{"formula": "LiC", "sg": "Immm", "case": "at 4 GPa", "xc": "HSE06@PBE", "theoretical minimum direct band gap [eV]": 4.436}
{"formula": "wurtzite ZnSe", "sg": "P6_3mc", "case": "pressure: 0.5 GPa", "measured": "ZnSe (F-43m) at ambient pressure: thermal conductivity = 18 W/(m K) (300 K, CVD material); ZnSe (cubic, F-43m) at ambient pressure: thermal conductivity = 18 W/(m K) (single crystal)", "xc": "PET-OMat-S (machine-learned potential)", "κ_l,avg (300 K) [W/(m·K)]": 14.28, "phonon thermal conductivity κ_ph in the plane normal to c at 300 K [W/(m·K)]": 14.05, "phonon thermal conductivity along the c-axis at 300 K [W/(m·K)]": 14.73, "average κ_L at 300 K (isotopically pure) [W/(m·K)]": 14.96}
{"formula": "ordered Hg0.5Zn0.5Te", "sg": "P-4m2", "xc": "LDA", "volume per atom [Å^3/atom]": 30.2}
{"formula": "ordered Cs0.5K0.5Br", "sg": "P4/mmm", "xc": "PBE", "excess enthalpy over a mechanical mixture of Fm-3m KBr and Fm-3m CsBr [meV per atom]": 33.00}
{"formula": "ordered Ge0.75Si0.25", "sg": "P-4m2", "case": "uniaxially strained by +3% along [001]", "xc": "PBE", "volume per atom [Å^3/atom]": 23.3}
{"formula": "MgAg2In", "sg": "Fm-3m", "xc": "LDA", "density of states N(E) averaged over approximately E_F ± 0.2 eV [states/eV per atom]": 0.197, "average electron speed at the Fermi level [10⁵ m/s]": 14.52}
{"formula": "half-Heusler ScNiSb", "case": "biaxially strained by +2.25% in the (001) plane, cell otherwise fixed", "measured": "unstrained ScNiSb (F-43m): band gap = 0.38 eV (Arrhenius fit of resistivity)", "xc": "vdW-DF-cx", "theoretical energy band gap [eV]": 0.21}
{"formula": "CsCl-type LuCd", "sg": "Pm-3m", "xc": "PBEsol", "bulk modulus B_0 [GPa]": 70}
{"formula": "BaPt2", "sg": "Fd-3m", "xc": "rev-vdW-DF2", "volume per atom [Å^3/atom]": 21.7}
{"formula": "CoCuGa2", "sg": "Fm-3m", "xc": "PET-OMat-S (machine-learned potential)", "volume per atom [Å^3/atom]": 12.8}
{"formula": "Ti3Ta3Al2", "sg": "R32", "xc": "r²SCAN", "volume per atom [Å^3/atom]": 16.9}
{"formula": "diamond cubic Si", "sg": "Fd-3m", "case": "pressure: 1.5 GPa", "measured": "Si (fcc, Fd-3m) at ambient pressure: thermal conductivity = 148 W/(m K) (298 K)", "xc": "PET-MAD-S 1.6 (machine-learned potential)", "κ_l,avg (300 K) [W/(m·K)]": 163.7, "average κ_L at 300 K (isotopically pure) [W/(m·K)]": 173.8}